Simulation summary

formula, space group, case, functional, remark, result, experiment
pyrite-type GeO2, -, -, G0W0 with spin-orbit coupling, -, theoretical band gap 3.38 eV, "GeO2 (rutile, P42/mnm): band gap = 4.68 eV"
orthorhombic AsS2Zn3, Imm2, -, r2SCAN meta-GGA, -, energy of formation -0.61 eV per atom, -
orthorhombic Mg2N3Sb, Imm2, -, r2SCAN meta-GGA, -, shear modulus 63 GPa; Young's modulus 162 GPa, -
hexagonal B2C2LiNa, P-6m2, -, r2SCAN meta-GGA, -, volume 8.5 Å³ per atom, -
K2FeO3, Pbcn, -, r²SCAN+U, -, largest atomic moment 3.12 μB; magnetisation 0.00 T; lead of parallel spins over the best other order -62 meV per magnetic atom, -
cubic Ru2SiZr, Fm-3m, "temperature: 900, bands: hse06, carriers: holes, doping: 19", "AMSET without the carriers' screening of phonons (r²SCAN's bands fitted to HSE06's, with spin-orbit coupling)", -, share of polar phonons in the pure crystal's scattering of holes at 900 K 86 %; rate at which polar phonons scatter holes in the pure crystal at 900 K 51.5 per ps; Seebeck coefficient with 10¹⁹ holes per cm³ at 900 K by AMSET 317 μV/K, -
tetragonal Li2N4SiW, I-4, -, r2SCAN meta-GGA, -, volume 11.4 Å³ per atom, -
orthorhombic KO6VW, Pnma, -, r2SCAN meta-GGA, -, density 4.85 g/cm³; energy above competing phases 14 meV/atom; cohesive energy 5.81 eV/atom, -
orthorhombic AlO4V, C2221, -, r²SCAN+U, -, volume 19.9 Å³ per atom, -
hexagonal GeSrZn4 (21-30) surface, P-6m2, -, r2SCAN meta-GGA, -, surface energy 0.71 J/m², -
ZnSnO2, Pca21, -, HSE06 hybrid DFT, -, theoretical least direct gap 3.27 eV; density 5.42 g/cm³, -
rhombohedral Al2B2O7Sr, R-3c, -, HSE06 hybrid DFT, -, theoretical band gap 6.42 eV, -
rhombohedral AgLuMgTe3, R3m, temperature: 300, r2SCAN meta-GGA, -, lattice thermal conductivity in its best direction at 300 K by the Boltzmann equation in r2SCAN 1.16 W/(m K); mean lattice thermal conductivity with one isotope of each element at 300 K by the Boltzmann equation in r2SCAN 1.05 W/(m K); share of the heat-carrying phonons' scattering that is by four-phonon collisions at 300 K by the Boltzmann equation in r2SCAN 32.8 %; free path beyond which half of the heat is carried at 300 K by the Boltzmann equation in r2SCAN 44.1 nm; lattice thermal conductivity along a at 300 K by the Boltzmann equation in r2SCAN 1.16 W/(m K); lattice thermal conductivity along b at 300 K by the Boltzmann equation in r2SCAN 1.16 W/(m K), -
NbSbO4, Pna21, -, HSE06 hybrid DFT, -, theoretical least direct gap 3.83 eV, "band gap = 3.1 eV (powder, diffuse reflectance)"
orthorhombic CaGa2O4, Pna21, -, HSE06 with spin-orbit coupling where it matters, -, mean electron mass 0.38 electron masses, -
triclinic La2Mo2O12TaTl, P-1, -, r2SCAN meta-GGA, -, theoretical band gap 3.05 eV, -
triclinic Bi3NaS5, P-1, -, "r²SCAN, of the electrons alone, at long wavelengths", -, birefringence 0.426; refractive index 3.143, -
rhombohedral BeSe2Zn, R3m, -, r²SCAN+rVV10, -, energy of formation -0.84 eV per atom, -
HgTaO3, P41212, element: O, "r²SCAN, initial state alone", -, mean initial-state estimate of the O 1s binding energy 526.75 eV; range of the initial-state estimates of O 1s over the sites 0.28 eV, -
α-HgS, P3121, -, r2SCAN meta-GGA, -, bulk modulus 17 GPa, "bulk modulus = 19.4 GPa (cinnabar, powder, compressibility data)"
trigonal NaPrSe3Sn (01-11) surface, P3m1, -, r²SCAN+rVV10, -, surface energy 0.53 J/m², -
trigonal HgS2W, P-3m1, -, r²SCAN+rVV10, -, bulk modulus 51 GPa, -
monoclinic Ga2O7Si2 (001) surface, P21/c, -, r2SCAN meta-GGA, -, surface energy 0.94 J/m², -
Li2CuSb, F-43m, -, r²SCAN+rVV10, -, density 5.36 g/cm³; energy above competing phases 32 meV/atom; cohesive energy 3.01 eV/atom, -
tetragonal LaNiSi (110) surface, I41md, no spin, r2SCAN meta-GGA, -, surface energy 1.19 J/m², -
monoclinic CsS6Sn4Tl3, P21, temperature: 300, Boltzmann equation in the hybrid HSE06, relaxed again to a volume 8% larger than its try's, "mean width of the phonons, as a share of their frequency, at 300 K by the Boltzmann equation in HSE06 12.45 %", -
MnTaNbO6, P21212, -, r²SCAN+U, -, bulk modulus 150 GPa, -
rhombohedral N2NbZr, R-3m, -, r2SCAN meta-GGA, -, shear modulus 161 GPa; Young's modulus 408 GPa, -
K5(O2)Br3, P4/mbm, element: O, the Bethe-Salpeter equation for an X-ray absorption spectrum (on r²SCAN's bands), -, cross-section at the first peak of the O K edge by the Bethe-Salpeter equation 5.43 Mb, -
tetragonal Ag2BeGeTe4, I-4, temperature: 300, Boltzmann equation in r²SCAN, -, "mean lattice thermal conductivity at 300 K by the Boltzmann equation in r2SCAN 1.71 W/(m K); lattice thermal conductivity in its worst direction at 300 K by the Boltzmann equation in r2SCAN 1.55 W/(m K); ratio of the best direction's lattice thermal conductivity to the worst's at 300 K by the Boltzmann equation in r2SCAN 1.16; mean width of the phonons, as a share of their frequency, at 300 K by the Boltzmann equation in r2SCAN 2.87 %; share of the lattice thermal conductivity that is tunnelling between modes at 300 K by the Boltzmann equation in r2SCAN 4.84 %", -
cubic Hf4N, Pm-3m, -, r2SCAN meta-GGA, -, energy of formation -0.76 eV per atom, -
orthorhombic Ga5Ru6Ti, Cmmm, -, r2SCAN meta-GGA, -, bulk modulus 228 GPa, -